DFT results

Compound, Space group, System, Theory, Remark, Result, experimental value
Au5CuSn2, "Pmm2, no. 25", -, LDA, -, DOS within ~0.2 eV of EF 0.278 states/eV per atom, -
CsBa2PI2, "P-6m2, no. 187", strained +3.38% in shear between [0001] and [11-20], r2SCAN, -, minimum optical phonon frequency ω_min at the Γ point (imaginary modes negative) 33.54 cm⁻¹, -
GaAl2Sb3, Imm2, -, HSE06@PBE, -, calculated band gap 1.26 eV, -
VS2, -, sheet, PBEsol, -, average nearest-neighbor distance 2.339 Å; thickness d from the bottommost to the topmost atom 2.974 Å; a 3.129 Å; mean V-site bond distance (CN = 6) 2.339 Å, -
Hf3Si3N8, "R3, no. 146", +0.5% uniaxial deformation along [1-100], PBEsol, -, calculated minimum direct energy gap 2.717 eV, -
anti-Ruddlesden–Popper Ba4As2O, -, -, PBE, -, reciprocal of the direction-averaged inverse hole effective mass 0.252 m₀, -
Zr4Al3, P6/mmm, +2.4% biaxial strain in the (0001) plane, PBE, -, cell volume per atom 20.4 Å³ per atom, -
Al3PAs2, "I-4m2, no. 119", -2.25% uniaxial deformation along [100], RPBE, -, cell volume per atom 22.8 Å³ per atom, -
WMoS2Se2, P-6m2, -, LDA, without LO-TO splitting, highest-frequency Γ mode without LO–TO splitting 429 cm⁻¹, -
Ge2SSe, Pmn21, -, r2SCAN+rVV10, -, calculated minimum direct energy gap 1.266 eV, "Ge2SSe (alloy, Pnma): smallest direct gap = 1.38 eV (polarised absorption and photoreflectance)"
In2Ga2SeTe3, "Fmm2, no. 42", +3% uniaxial deformation along [010], PBE, -, cell volume per atom 30.9 Å³ per atom, -
Cd3Be3S5Se, P3m1, "+2% uniaxial strain along [0001], other dimensions held", GLLB-SC, -, reciprocal of the direction-averaged inverse hole effective mass 0.639 m₀, -
GeSi3C3Sn, "Cm, no. 8", -, LAK, -, calculated band gap 0.00 eV, -
SiSbAsO7, "P63, no. 173", -, rev-vdW-DF2, -, calculated minimum direct energy gap 2.143 eV, -
rutile magnesium difluoride, "P42/mnm, no. 136", -3% uniaxial deformation along [100], HSE06@PBE, -, calculated minimum direct energy gap 9.391 eV, unstrained MgF2 (P42/mnm): band gap = 12.0 eV
silicon dioxide, "Pccn, no. 56", ε_biax = +1% in the (100) plane, r2SCAN, -, distance from silicon to the furthest atom in its first coordination sphere 1.622 Å; perpendicular strain ε⊥ along the (100) normal -0.925 %, -
zirconium oxide, "P42/nmc, no. 137", ε_biax = -3% in the (001) plane, PET-MAD-S 1.6 (machine-learned potential), -, cell volume per atom 10.8 Å³ per atom, unstrained ZrO2 (P42/nmc): volume = 11.16 Å³/atom (diffraction)
KNaTiF6, "F-43m, no. 216", -, PET-MAD-S 1.6 (machine-learned potential), -, cell volume per atom 15.4 Å³ per atom, -
rock-salt BaTe, Fm-3m, -1.5% uniaxial strain along [111], PW91+SOC, -, calculated minimum direct energy gap 1.637 eV, -
Sb2B3N5, "R3m, no. 160", +2% uniaxial deformation along [0001], PBE, -, DOS within ~0.2 eV of EF 0.302 states/eV per atom, -
alpha-vanadia, "Pmmn, no. 59", -, r2SCAN, -, electron band mass 2.76 m₀, -
cubic perovskite lead titanium oxide, -, -, LAK, -, cell volume per atom 12.5 Å³ per atom, "PbTiO3 (P4mm): volume = 12.66 Å³/atom (90 K, diffraction)"
iron(III) vanadate, "Cmmm, no. 65", 15 GPa, PBEsol, -, calculated band gap 0.00 eV, "FeVO4 (phase I, P-1) at ambient pressure: band gap = 2.1 eV"
ZrTiN2, "R-3m, no. 166", ε_biax = -1% in the (0001) plane, PBEsol, -, DOS within ~0.2 eV of EF 0.379 states/eV per atom; strain energy per atom 3.213 meV/atom; mean in-plane normal stress in the tension-positive convention -4.743 GPa, -
B2NP, "R3m, no. 160", ε_biax = +2% in the (0001) plane, GW (G₀W₀@PBE), -, calculated band gap 1.38 eV, -
rock-salt LaSe, Fm-3m, at 6 GPa, PBEsol, -, cell volume per atom 25.5 Å³ per atom, LaSe (Fm-3m) at ambient pressure: volume = 27.82 Å³/atom (diffraction)
Li4MnCo3O8, "R-3m, no. 166", -, r2SCAN, -, net magnetization 0.87 μ_B/atom, -
ScAlN2, R-3m, +1% uniaxial strain along [11-20], optB88-vdW, doubtful, electron band mass 0.39 m₀, -
InBiO2, "P4mm, no. 99", -, PBE+D3(BJ), -, density 8.106 g cm⁻³; average nearest-neighbor distance 2.278 Å; a 3.894 Å; unit cell dimension c 4.808 Å, -
ZrTi3Si4, "Pm, no. 6", -, PBEsol, -, shortest Si–neighbor distance in the first coordination shell 2.399 Å; distance from silicon to the furthest atom in its first coordination sphere 2.847 Å, -
LiV2O4, "P21/m, no. 11", -, r2SCAN, doubtful: it includes the strain energy of another functional's geometry, E_f -2.56 eV atom⁻¹, -
half-Heusler TaFeSb, -, -, LDA, -, reciprocal of the direction-averaged inverse hole effective mass 0.913 m₀; modulus of rigidity (Hill average) 98.77 GPa; modulus of elasticity (Hill average) 255.0 GPa; elastic modulus C11 375.7 GPa; elastic modulus C12 116.6 GPa, -